Task: estimate the GAM result for MgZn3O4 (P-43m).
Answer: calculated min. direct gap 1.641 eV
In the lab, Mg0.25Zn0.75O (alloy, wurtzite, P63mc) shows a band gap of 3.8 eV (film, 300 K, optical absorption).

Task: estimate the GLLB-SC result for HgCdBe2S4 (I-4).
Answer: calculated min. direct gap 3.228 eV

Q: What does MVS give for InK2RbCl4 (P2/m)?
A: The calculated min. direct gap is 3.856 eV.

Q: What does r2SCAN+SOC give for Ga4CdP4Se (R3m) (+1% uniaxial strain along [0001], other dimensions held)?
A: The calculated min. direct gap is 1.527 eV.

Task: estimate the GW (G₀W₀@HSE06) result for AuCaSrP (F-43m).
Answer: calculated min. direct gap 1.041 eV

Task: estimate the revPBE0 result for ordered AlP0.5Sb0.5 (P3m1) (-1.5% uniaxial strain along [11-20]).
Answer: calculated min. direct gap 1.597 eV

Task: estimate the HSE06 result for Al3GaP2As2 (R3m).
Answer: calculated min. direct gap 2.367 eV

Task: estimate the HSE06 result for ordered Ga0.2Al0.8N (I4/m) (at 16 GPa).
Answer: calculated min. direct gap 5.790 eV

Q: What does PBEsol+D3(BJ) give for PbMgP2O8 (C2/m) (on the lattice of MgSnP2O8)?
A: The calculated min. direct gap is 1.451 eV.

Q: What does LC-ωPBE give for rock-salt baria (Fm-3m) (at 1 GPa)?
A: The calculated min. direct gap is 8.474 eV.
In experiments on BaO (NaCl type, Fm-3m) at ambient pressure, the smallest direct gap is 3.98 eV (single crystal, 2 K, direct gap at X point).

Task: estimate the r2SCAN result for LaNbS4 (I41/a).
Answer: calculated min. direct gap 1.583 eV

Task: estimate the PBEsol result for Tl2HSBr (P21/m) (-1% uniaxial strain along [100]).
Answer: calculated min. direct gap 1.604 eV

Q: What does GW (G₀W₀@r2SCAN) give for tetragonal rutile tin(IV) oxide (+2.4% uniaxial strain along [001])?
A: The calculated min. direct gap is 2.735 eV.
Experimentally, SnO2 (P42/mnm) has a band gap of 3.5 eV (n-type electrode).

Task: estimate the B1WC result for beta-TaNO (P21/c).
Answer: calculated min. direct gap 3.321 eV
As measured, it has a smallest direct gap of 2.67 eV (powder, optical).

Task: estimate the r2SCAN+rVV10 result for AlIn6P4As3 (R3m).
Answer: calculated min. direct gap 0.825 eV

Task: estimate the mTASK result for CsLi2As (Pmmn).
Answer: calculated min. direct gap 3.626 eV

Task: estimate the r2SCAN result for AgMgCl3 (R-3).
Answer: calculated min. direct gap 3.720 eV

Q: What does HSE06 give for wurtzite GaP (P63mc)?
A: The calculated min. direct gap is 2.200 eV.
In the lab, GaP (wurtzite, P63mc) shows a band gap of 2.13 eV (nanostructure, 4 K).

Q: What does PBEsol give for SrAg2I4 (C2/m)?
A: The calculated min. direct gap is 2.339 eV.

Task: estimate the HSE06 result for Cd4SSeTe2 (P3m1).
Answer: calculated min. direct gap 0.966 eV and hole conductivity effective mass (directional harmonic mean) 0.295 m_0

Task: estimate the SOGGA11-X result for Hg2STe (P-4m2) (+2% biaxial strain in the (001) plane).
Answer: calculated min. direct gap 1.440 eV, strain energy 3.629 meV/atom and direction-averaged in-plane stress σip (positive for tension) 0.989 GPa

Q: What does HSE06 give for OsThH6 (R-3m) (at 6 GPa)?
A: The calculated min. direct gap is 3.713 eV.

Task: estimate the HSE06 result for Fe3GaN (Pm-3m) (remark: doubtful).
Answer: calculated min. direct gap 0.781 eV

Q: What does HSE12s give for LiLaSTe (R-3m) (+1.5% biaxial strain in the (10-10) plane)?
A: The calculated min. direct gap is 3.220 eV, the strain energy is 2.583 meV/atom and the direction-averaged in-plane stress σip (positive for tension) is 0.980 GPa.

Q: What does HSE06 give for Zn2GeSiBiSb3 (P1)?
A: The calculated min. direct gap is 0.446 eV.

Q: What does TASK give for InAlAsSb (P3m1)?
A: The calculated min. direct gap is 0.756 eV.

Q: What does r2SCANh give for MgCaSeS (Amm2)?
A: The calculated min. direct gap is 3.802 eV.

Task: estimate the r2SCAN result for CsKO (R3m).
Answer: calculated min. direct gap 1.545 eV

Q: What does r2SCAN give for AgInTe2 (I-42d) (at 2 GPa)?
A: The calculated min. direct gap is 0.651 eV.
In experiments on AgInTe2 (I-42d) at ambient pressure, the smallest direct gap is 1.12 eV (300 K, absorption).

Q: What does PBEsol+U give for HgCd2MgSe4 (Pmm2)?
A: The calculated min. direct gap is 0.454 eV.

Q: What does HSE06 give for hafnium(IV) silicate (P21/m)?
A: The calculated min. direct gap is 6.988 eV.

Task: estimate the r2SCAN result for AlGa6N7 (I-4m2).
Answer: calculated min. direct gap 2.442 eV